compound & symmetry & system & theory & result & lab value \\
\hline
ThSe2 & Pnma & - & r2SCAN & average volume per atom 26 Å³ per atom & volume 25.41 Å³/atom (diffraction) \\
Ga$_3$P$_2$As & I$\bar{4}$m2 & constrained to the In$_3$P$_2$As lattice & GFN1-xTB (tight binding) & shear modulus (VRH average) 26.06 GPa; modulus of elasticity (Hill average) 59.69 GPa; elastic stiffness coefficient c$_{11}$ 64.89 GPa; elastic stiffness coefficient c$_{12}$ 6.69 GPa; elastic stiffness coefficient c$_{13}$ 12.63 GPa; elastic stiffness coefficient c$_{33}$ 58.44 GPa & - \\
BaGe & Cmcm & -1% uniaxial strain along [001] & PBEsol & electronic density of states at the Fermi level N(E$_F$) 0.379 states/eV per atom; energy difference ΔE with respect to the unstrained lattice 0.657 meV per atom; uniaxial stress (+ tensile, − compressive) -0.557 GPa & - \\
BaSrZrSnO$_6$ & F$\bar{4}$3m & (001) in-plane biaxial strain of -1.2% & rigid-ion Morse (force field) & average volume per atom 14 Å³ per atom & - \\